| formula | space group | case | functional | remark | formation energy [eV per atom] | measured |
|---|---|---|---|---|---|---|
| SrSnCO | P3m1 | - | rev-vdW-DF2 | - | -0.84 | - |
| Bh CoPt | P-6m2 | - | PBE | - | -0.02 | CoPt (P4/mmm): formation enthalpy = -25 kJ/mol (thermochemical compilation) |
| cubic perovskite AlBiO3 | Pm-3m | - | PBEsol | - | -2.10 | - |
| Li2BaSi4 | Ima2 | - | r²SCAN+D4 | - | -0.24 | - |
| stannite Cu2HgSnSe4 | - | - | PBEsol | - | -0.26 | - |
| TiPtP2Cl2 | P2/m | - | r2SCAN | - | -0.48 | - |
| ScAl2B3N6 | P-6m2 | - | r2SCAN | doubtful: it includes the strain energy of another functional's geometry | -0.16 | - |
| willemite-II Si3N4 | - | - | PET-OMAD-S (machine-learned potential) | - | -1.17 | Si3N4 (β, P63): formation enthalpy = -827.8 kJ/mol |
| KAl2Ga | F-43m | - | PBEsol | - | 0.27 | - |
| In4AlSb5 | R3m | - | PET-OMat-S (machine-learned potential) | - | -0.11 | - |
| HgV2O4 | I41/a | - | PBE+U | - | -1.98 | - |
| SbVSe4 | P3m1 | - | MACE-MPA-0 (machine-learned potential) | doubtful: it includes the strain energy of another functional's geometry | -0.33 | - |
| RuSi | Fm-3m | - | PET-OMat-S (machine-learned potential) | - | 0.04 | RuSi (phase not stated): formation enthalpy = -67 kJ/mol, or -0.347 eV/atom (298 K) |
| Ga3P2As | P3m1 | - | MS2 | doubtful: it includes the strain energy of another functional's geometry | -0.38 | - |
| MnFeSe2 | P-4m2 | - | rev-vdW-DF2 | - | -0.29 | - |
| Sr2AgAuSb2 | P-6m2 | - | PET-OMat-S (machine-learned potential) | - | -0.81 | - |
| cubic Laves phase LaAl2 | Fd-3m | - | r2SCAN | - | -0.55 | formation enthalpy = -36 kcal/mol (298 K) |
| AlB3N3As | Pmm2 | - | r²SCAN+D3(BJ) | - | -0.45 | - |
| MgZnO2 | P3m1 | P3m1 order with 17% unlike pairs | r2SCAN | doubtful: it includes the strain energy of another functional's geometry | -2.27 | - |
| PdNiCo2Sn4 | P-3m1 | - | SevenNet-l3i5 (machine-learned potential) | - | -0.18 | - |
| SrCuSb | P63/mmc | - | PBEsol | - | -0.71 | - |
| SnCdS2 | P4mm | - | PBE+D2 | doubtful: it includes the strain energy of another functional's geometry | -0.33 | - |
| GeSc2Se2Te2 | R-3m | - | LDA | - | -0.38 | - |
| ordered TiSi0.5Ge0.5 | Pmmm | - | PBE | doubtful: it includes the strain energy of another functional's geometry | -0.47 | - |